crystal, space group, method, volume [Å³/atom], observed
TiCuNaO3, "C2/m, No. 12", r²SCAN, 14.6, -
Sc4Hf3ZrFe16, R3m, r²SCAN, 14.6, -
GdScO3, Pnma, BEEF-vdW, 12.9, volume 12.47 Å³/atom (diffraction)
InIrO4, Cmmm, r²SCAN, 11.9, -
PbW4V, "P4/nmm, No. 129", r²SCAN, 18.0, -
Be2ZnSeS2, "Cmc21, No. 36", HSE06, 16.9, -
TiZr3O, "Pm-3m, No. 221", r²SCAN, 17.9, -
Y2C3N6, "R-3c, No. 167", r²SCAN, 16.2, -
V2CuO5, "Pnma, No. 62", r²SCAN, 11.6, -
Be3BN3, R3m, r²SCAN, 6.5, -
Al12Cd4BaSe9S12, "Fmm2, No. 42", r²SCAN+rVV10, 24.0, -
Y2O3, "R-3c, No. 167", r²SCAN, 14.6, "Y2O3 (Ia-3): volume 14.90 Å³/atom (295 K, diffraction)"
Hf35Al12N25, "Amm2, No. 38", r²SCAN, 13.7, -
Al4Ag, "R-3m, No. 166", r²SCAN, 16.2, -
BaPd3Si, Imma, r²SCAN, 20.9, -
Rh2Hf7B11, "Cmcm, No. 63", r²SCAN, 11.1, -
NiRbIO6, "P312, No. 149", r²SCAN+U, 15.3, -
SnY5Te4, "I4/m, No. 87", r²SCAN+rVV10, 29.2, -
AlAuCu3, "P213, No. 198", r²SCAN, 13.7, -
TiInTl3GeO10, "Pm, No. 6", HSE06, 12.2, -
YLuO3, "P63cm, No. 185", r²SCAN, 14.4, -
FeSi-type OsSi, -, r²SCANh, 13.3, volume 13.22 Å³/atom (diffraction)
beta-WSnO4, -, r²SCAN+U+rVV10, 15.8, WSnO4 (Pnna): volume 13.65 Å³/atom (diffraction)
WZr3C4, "Cmmm, No. 65", r²SCAN, 12.2, -
Ti5RbO4Te2, "P4/mmm, No. 123", GGA-PBEsol, 17.1, -
Rh5BaP3, "P4/nmm, No. 129", r²SCAN, 18.1, -
B1 ZnO, -, r²SCANh, 9.6, "ZnO (P63mc): volume 11.90 Å³/atom (298 K, diffraction)"
WKO3F, "P321, No. 150", r²SCAN, 15.5, -
SnTiF8, "Cmmm, No. 65", r²SCAN+rVV10, 12.2, -
SnZn16Cd8Mg7Te32, "P-42m, No. 111", HSEsol, 30.9, -
Hf2N2Te, "P-3m1, No. 164", r²SCAN, 16.3, -
Fe7N2, C2221, r²SCAN, 10.7, -